First-principles data

c-BN, (110)-oriented surface, film 11.5 angstroms in thickness | GGA-PBE | ionisation energy 6.66 eV
ilmenite-type NbLiO₃, (0001)-oriented surface, film 9.5 angstroms in thickness | GGA-PBE (remark: doubtful: it includes the strain energy of another functional's geometry) | surface energy σ 0.32 J/m^2
SnSi₅ in #44, (010)-oriented surface, 5.9 Å layer with hydrogen surface passivation | GGA-PBEsol | conduction band minimum below the vacuum level 3.29 eV
Ga2Te5 in I4/m, neutral Ga vacancy, 28-atom cell, Te-rich | SevenNet-0 (machine-learned potential) | defect formation enthalpy ΔHf 0.55 eV
WHf₄C₅ in #71 | GGA-PBEsol | calculated density 13.50 g/cm³ | average nearest-neighbour interatomic distance 2.256 Å | cell length a 3.215 Å | b lattice parameter 4.554 Å | length of lattice vector c 16.09 Å | average distance d_avg from Hf to the 6 nearest atoms 2.285 Å
Ga in #64, (010)-oriented surface, film 7.6 angstroms in thickness | DFT-LDA | WF 4.41 eV [experiment: Ga (α-Ga, Cmce): work function = 4.35 eV]
Sn₃S₂Se₄ in #156, Nb-for-Sn substitution (site 2 of 3), 1 in every 12 substituted | DFT-LDA (remark: doubtful: it includes the strain energy of another functional's geometry) | substitutional energy -1.39 eV
Be₂Si₂As₃P in #6, neutral Be on the As site (site 1 of 3), periodic cell with 32 atoms | GGA-PBEsol | mean outward NN displacement Δr around the defect 0.016 Å | max. displacement of host atoms 0.151 Å
MoWN₂ in #156, neutral interstitial B atom, 36-atom supercell, elemental reference states | GGA-PBE | defect formation enthalpy ΔHf 0.05 eV
GaAl5N6 in Cm, neutral Ga-on-Al antisite (site 3 of 5), 36-atom cell, from the pure elements | SevenNet-0 (machine-learned potential) | defect formation enthalpy ΔHf 1.82 eV
Sn₂SeTe in #166, (11-20)-oriented surface, film 6.5 angstroms in thickness | HSE06 hybrid DFT (remark: doubtful: the step to a band edge, which was taken from another method's bands, may not hold here) | calculated E_gap 0.00 eV
Ga₄PN₃ in #215 | GGA-PBE | atomic volume 13.8 Å^3/atom
BeCdHgSe3 in P3m1, (11-20) surface, 8.1 Å film | HSE06 hybrid DFT | calculated direct band gap 2.200 eV
Ga₃Ti in #221, neutral Ti on the Ga site, 32-atom supercell, Ga-rich conditions | r2SCAN meta-GGA (remark: doubtful) | defect formation enthalpy ΔHf 0.23 eV
Pb₅SSe₄ in #71 | GGA-PBE | atomic volume 29.5 Å^3/atom
YTlS₂ in #166, (11-20)-oriented surface, film 4.0 angstroms in thickness | r2SCAN meta-GGA | surface energy σ 0.54 J/m^2
Sb₄S₃Te₃ in #1 | HSE06+D3(BJ) | calculated E_gap 0.64 eV
ZrHf₄N₅ in #166, neutral N vacancy (site 1 of 3), 30-atom supercell, elemental reference states | MACE-MPA-0 (machine-learned potential) | defect formation enthalpy ΔHf 3.26 eV
columbite-type SnO₂, (001)-oriented surface, film 10.5 angstroms in thickness | DFT-LDA | ionisation energy 7.68 eV [experiment: SnO2 (P42/mnm): ionisation energy = 8.6 eV]
4H-SnS₂ in #186 | MACE-MPA-0+D3(BJ) (machine-learned potential) | E_f -0.56 eV atom⁻¹ [experiment: SnS2 (P-3m1): formation enthalpy = -150 kJ/mol (298 K, thermochemical tables)]
WMoSeSTe2, sheet | GGA-PBEsol (remark: doubtful) | ionisation energy 5.62 eV
hexagonal ZnS | HSE06@PBE | calculated direct band gap 3.478 eV [experiment: band gap = 3.91 eV (2H, 2 K, gap at Gamma)]
Co3NiSi4 in R3 | GGA-PBEsol | cell length a 6.215 Å | length of lattice vector c 7.649 Å
Pd2GaSb in Pmn21 | GGA-PBEsol | E_f -0.54 eV atom⁻¹
rhombohedral Sb₂Te₃ in #166, 2D form, 1 layer thick | r2SCAN+D3(BJ) | calculated E_gap 0.95 eV [experiment: bulk Sb2Te3 (rhombohedral tetradymite-type, R-3m): band gap = 0.26 eV (4.2 K, tunnelling spectroscopy)]
stannite Cu2CdGeSe4 in I-42m, Co substituting for Cu, 1 in 8 | GGA-PBEsol | highest spin moment of any atom 1.710 μ_B
IrCs₂Cl₆ in #225, (111)-oriented surface, film 17.5 angstroms in thickness | GGA-PBE (remark: doubtful: it includes the strain energy of another functional's geometry) | surface energy σ 0.08 J/m^2
δ′-Ti₂N, (001)-oriented surface, film 11.1 angstroms in thickness | DFT-LDA | WF 3.75 eV
PtSTe in #164, neutral S on the Te site, 24-atom supercell, elemental reference states | MACE-MPA-0 (machine-learned potential) (remark: doubtful: it includes the strain energy of another functional's geometry) | defect formation enthalpy ΔHf -0.22 eV
LaSbO4 in Pbcn, (010) surface, 12.9 Å film | GGA-PBE | ionisation energy 5.09 eV
Bi₂Sb₂STe₅ in #6, 2D form, 2-layer | PBE+D3 (remark: doubtful) | ionisation energy 5.23 eV
GeSiO₄ in #14, (001)-oriented surface, film 7.0 angstroms in thickness | PBEsol+D3(BJ) (remark: doubtful: it includes the strain energy of another functional's geometry) | surface energy σ 2.14 J/m^2